AgSbBr4 (R-3m) by PBE+D3(BJ) -> volume 27.9 A^3/atom
Cd₂MgSe₃ (P3m1), +4.5% [11̄00] uniaxial strain by PBE -> calculated Eg 0.92 eV
InAl3As4 (P-43m), +2.25% uniaxial strain along [001] by GW (G0W0@PBE) -> calculated lowest direct bandgap 1.750 eV
Ag₂ZnGeS₄ (I4̄), (001) biaxial strain, ε = +1.5% by LDA -> energy difference ΔE with respect to the unstrained lattice 1.823 meV atom⁻¹, average of the two in-plane principal stresses (tension taken as positive) 1.023 GPa
CdS (P63/mmc) by rev-vdW-DF2 (remark: without LO-TO splitting) -> highest phonon wavenumber at q = 0 (without LO–TO splitting) 259 cm^-1 [measured: CdS (F-43m): highest zone-centre phonon = 246 cm⁻¹ (film, 4.1 nm, 100 K, in situ resonant Raman)]
LaLuO3 (P3m1) by PBE -> lowest zone-center optical phonon frequency (negative if imaginary) 93.94 cm^-1, average electronic part of the relative permittivity 4.500, direction-averaged n(0) 2.121, signed birefringence (nε − nω) -0.043
BST50 (BaSrTi₂O₆) (Pmm2) by PBEsol (remark: without LO-TO splitting) -> highest phonon wavenumber at q = 0 (without LO–TO splitting) 717 cm^-1
BiAlO3 (R3m), +1% biaxial strain in the (0001) plane by PBEsol -> volume 11.3 A^3/atom
cubic perovskite lanthanum aluminate by LDA+U -> calculated lowest direct bandgap 3.545 eV [measured: LaAlO3 (R-3c): band gap = 5.6 eV (single crystal, optical measurement)]
Ru (Im-3m) by PBE (remark: doubtful: it includes the strain energy of another functional's geometry) -> energy relative to hcp 625.8 meV atom⁻¹
ThCu2 (P6/mmm) by PET-OMat-S (machine-learned potential) -> volume 19.4 A^3/atom [measured: volume = 19.29 Å³/atom (diffraction)]
Cu₂InAlO₄ (P3̄m1) by SevenNet-l3i5 (machine-learned potential) (remark: without LO-TO splitting) -> highest phonon wavenumber at q = 0 (without LO–TO splitting) 741 cm^-1
InI₃O₉ (P6₃) by PBEsol -> volume 15.7 A^3/atom [measured: volume = 15.97 Å³/atom (293 K, diffraction)]
AgSb₃ (Pm3̄m) by PET-MAD-S 1.6 (machine-learned potential) -> volume 25.1 A^3/atom
WSeTe (P3̄m1), P3̄m1 site ordering, fraction of unlike pairs = 10% by PBE+D3(BJ) -> crystal density 9.879 g/cm³, mean nearest-neighbour distance 2.601 Å
Au₃Cu (Pm3̄m), +2% strain along [001], no Poisson relaxation by EAM (force field) -> lowest zone-center optical phonon frequency (negative if imaginary) 76.04 cm^-1